Formula; Symmetry; System; Theory; B0 [GPa]; experiment
Al3P2As; I-4m2, #119; -; GGA-PBE; 76; -
Sn8S3Se5; C2/m, #12; -; PET-MAD-S 1.6 (machine-learned potential); 52; -
Au3Ag3In2; Pmm2, #25; -; PET-MAD-S 1.6 (machine-learned potential); 79; -
Sc2GaN3; P-6m2, #187; -; GGA-PBEsol; 172; -
ReNi4; I4/m, #87; -; GGA-PBEsol; 275; -
GaScO3; R32, #155; -; MACE-MPA-0 (machine-learned potential); 177; -
TiV2TaO8; Pm; -; MACE-MPA-0 (machine-learned potential); 167; -
PbGe3; P-4m2, #115; on the lattice of SnGe3; r²SCAN+rVV10; 69; -
TlSe-type InTlTe2; -; -; GGA-PBEsol; 27; bulk modulus = 19.4 GPa (tetragonal TlSe-type (B37), powder, high-pressure synchrotron XRD)
HgZn3Te4; Cm, #8; -; Stillinger-Weber (force field); 53; -
GeAlAsSe; P4/mmm, #123; -; GGA-PBE; 70; -
Cu2InGaO4; P-3m1, #164; -; GGA-PBE; 130; -